Simulation summary

We ran M08-SO on HfO4Sn [I-4m2] ((110)-plane biaxial strain: +1.6%) and found that its calculated E_gap is 7.54 eV.
When K3LuBi2O8 [P-3m1] is calculated with DFT-r2SCAN, the calculated E_gap is 1.84 eV.
We ran DFT-r2SCAN on Hf2MgRh [P4mm] (pressure: 6 GPa) and found that its a-axis length is 3.173 Å, its c-axis length is 7.189 Å, its theoretical density is 11.11 g cm⁻³, its average nearest-neighbor distance is 2.786 Å and its first-shell ⟨d⟩ at the Hf site is 3.072 Å.
When ZrAl3-type InPd3 [I4/mmm] ((100)-plane biaxial strain: -1%) is calculated with OFR2 (remark: doubtful: the average over energy may be far from the value at the Fermi level itself, and can even change the other way), the near-Fermi-level density of states (DOS, window half-width ≈ 0.2 eV) is 0.429 states/eV per atom.
When NbPd [P4/nmm] is calculated with DFT (LDA), the ΔHf is -0.30 eV/atom.
When Ge2S2Sb2Te3 [R3m] is calculated with rVV10 (remark: doubtful: two programs disagree under rVV10), the hole effective mass (harmonic mean over directions) is 0.460 m₀.
We ran HSE12 on Cu2InMg3 [P4/mmm] ((001)-plane biaxial strain: +1.5%) (remark: doubtful: this method may have relaxed the cell to another structure than the given one) and found that its E_strain is 2.947 meV atom⁻¹ and its direction-averaged in-plane stress σip (positive for tension) is 1.410 GPa.
We ran DFT-PBEsol on S2Sr [C2/c] (remark: without LO-TO splitting) and found that its top zone-centre optical mode is 426 cm⁻¹. As measured, S2Sr (C2/c) has a highest zone-centre phonon of 474 cm⁻¹ (nanostructure, Raman).
We ran rev-vdW-DF2 on LiI [P-3m1] (+1% uniaxial strain along [1-100]) and found that its average volume per atom is 32.8 Å³/atom. Experimentally, unstrained LiI (Fm-3m) has a volume of 27.00 Å³/atom (diffraction).
When TaTiW [Amm2] is calculated with SevenNet-0 (machine-learned potential), the B0 is 205 GPa.
When SrMg2AsSb [P3m1] is calculated with vdW-DF, the calculated direct band gap is 0.974 eV.
When O4PW [Amm2] is calculated with DFT-PBEsol (remark: doubtful: two programs disagree under PBEsol), the average volume per atom is 15.5 Å³/atom.
We ran LDA+U on CoNiO2Te2 [P4mm] ((001)-plane biaxial strain: -2.4%) and found that its magnetic moment per atom is 0.55 Bohr magnetons per atom.
We ran EAM (force field) on Pd [Fm-3m] (-0.8% strain applied along the [111] axis) and found that its E_strain is 0.519 meV atom⁻¹ and its uniaxial stress σ (positive in tension) is -1.407 GPa.
We ran DD-PBE0 on KNaNb2O6 [Pm] (-2.25% biaxial strain in the (001) plane) and found that its calculated E_gap is 3.72 eV.
We ran DFT-HSE06 on CdN2Si [I-42d] ((001)-plane biaxial strain: -2.4%) (remark: without LO-TO splitting) and found that its top zone-centre optical mode is 941 cm⁻¹.